{"compound": "ordered PbSe0.4Te0.6", "space_group": "C2/m", "system": "(001) biaxial strain, ε = -0.5%", "method": "GFN1-xTB (tight binding)", "mean atomic volume [Å³/atom]": 28}
{"compound": "As3 Ga1 In2", "space_group": "I-4m2", "system": "(001)-plane biaxial strain: -2.4%, cell clamped out of plane", "method": "DFT-PBE", "mean nearest-neighbour (NN) spacing [Å]": 2.553, "shortest In–X distance (X in the first shell) [Å]": 2.613, "maximum first-shell bond length around indium [Å]": 2.619}
{"compound": "S1 Se3 Si1 Sn1", "system": "free-standing 2D crystal, lattice parameters set to SnGeSSe3 values", "method": "DFT-r2SCAN", "lowest optical phonon frequency at Γ (imaginary shown as negative) [cm^-1]": 92.92}
{"compound": "beta-Si3N4", "system": "shear strain of +4.5% between the [11-20] and [1-100] directions", "method": "DFT-PBEsol", "computed minimum direct band gap [eV]": 4.372, "observed": "unstrained Si3N4 (Fd-3m): band gap 4.85 eV (powder, soft X-ray emission and absorption)"}
{"compound": "Al1 Ga1 In2 N4", "space_group": "P3m1", "method": "DFT-PBEsol", "me* [mₑ]": 0.09}
{"compound": "Hg3 Mg3 Se8 Zn2", "space_group": "Cmm2", "method": "DFT-HSE06", "computed minimum direct band gap [eV]": 1.581}
{"compound": "ordered Zn0.5Hg0.5Se", "space_group": "P-4m2", "method": "DFT (LDA)", "bulk elastic modulus [GPa]": 64}
{"compound": "Al3 Ga1 P2 Sb2", "space_group": "P-4m2", "system": "(001) biaxial strain, ε = +3%", "method": "r2SCAN+D3(BJ)", "mean atomic volume [Å³/atom]": 25}
{"compound": "WMoSSe3", "space_group": "P3m1", "system": "-0.8% uniaxial strain along [11-20]", "method": "GFN1-xTB (tight binding)", "computed minimum direct band gap [eV]": 1.041}
{"compound": "C1 N3 Ti4", "space_group": "Cmmm", "method": "DFT (LDA)", "density of states within about 0.2 eV of the Fermi energy [states/eV per atom]": 0.375}
{"compound": "C5 Cr4 Fe7 Nb6", "space_group": "C2/m", "method": "DFT-PBE", "magnetic moment [Bohr magnetons per atom]": 0.1}
{"compound": "Mg2 O6 Si1 Sn1", "space_group": "R3", "system": "(0001)-plane biaxial strain: +3%, cell clamped out of plane", "method": "DFT-PBE", "total energy per atom referenced to zero strain [meV per atom]": 24.02, "mean in-plane stress (negative in compression) [GPa]": 12.07}
{"compound": "Cr1 Cu6 Zr1", "space_group": "Pmm2", "method": "DFT-PBE", "remark": "doubtful", "magnetic moment [Bohr magnetons per atom]": 0.4}
{"compound": "Ag3 Li1", "space_group": "I4/mmm", "method": "rSCAN", "density of states within about 0.2 eV of the Fermi energy [states/eV per atom]": 0.280, "avg. Fermi velocity vF [10⁵ m/s]": 11.28}
{"compound": "Ag9 Au1 In2", "space_group": "Cmmm", "system": "shear strain of +3.38% between the [001] and [010] directions", "method": "DFT-PBE", "density of states within about 0.4 eV of the Fermi energy [states/eV per atom]": 0.298, "total energy per atom referenced to zero strain [meV per atom]": 2.175, "shear stress τ [GPa]": 1.112}
{"compound": "Ge3 O8 Ti1", "space_group": "C2/m", "method": "DFT-PBEsol", "mean atomic volume [Å³/atom]": 10}
{"compound": "Ag2 Co3 Cu1", "space_group": "P3m1", "system": "(0001) biaxial strain, ε = -1.6%", "method": "EAM (force field)", "total energy per atom referenced to zero strain [meV per atom]": 5.549, "mean in-plane stress (negative in compression) [GPa]": -4.251}
{"compound": "IrAl", "space_group": "R-3m", "method": "DFT (LDA)", "density [g cm⁻³]": 13.30, "mean nearest-neighbour (NN) spacing [Å]": 2.578, "a-axis lattice constant [Å]": 2.807, "c [Å]": 12.03, "average distance from the Al site to its 12 nearest neighbors [Å]": 2.692, "observed": "IrAl (Pm-3m): density 13.709 g/cm³ (X-ray)"}
{"compound": "ordered Ga0.125Al0.875P", "space_group": "R3m", "method": "PET-MAD-S 1.6+D3(BJ) (machine-learned potential)", "mean atomic volume [Å³/atom]": 20}
{"compound": "Cs2HgTe", "space_group": "Fm-3m", "method": "DFT-PBEsol", "a-axis lattice constant [Å]": 8.802, "density [g cm⁻³]": 5.786, "mean nearest-neighbour (NN) spacing [Å]": 3.811}
{"compound": "Ti1 W1", "space_group": "P4/mmm", "method": "PW91", "magnetic moment [Bohr magnetons per atom]": 0.2}
{"compound": "Cu1 La4 O8 Pd1", "space_group": "C2/m", "method": "DFT-r2SCAN", "density of states within about 0.4 eV of the Fermi energy [states/eV per atom]": 0.196}
{"compound": "Ba2 Cu1 O6 Te1", "space_group": "I4/mmm", "system": "(110) biaxial strain, ε = +3%", "method": "DFT-PBEsol", "strain perpendicular to the (110) plane [%]": -2.669}
{"compound": "orthorhombic tridymite (SiO2)", "space_group": "C2221", "system": "+1% uniaxial strain along [010]", "method": "DFT (LDA)", "total energy per atom referenced to zero strain [meV per atom]": 0.324, "uniaxial stress (+ tensile, − compressive) [GPa]": 0.833}